Benchmark for C28H16N4O2S2 (P-1)

Volume
- expt.: 11.31 Å³/atom (298 K, diffraction)
- calculated, r2SCAN+rVV10: 10.49 Å³/atom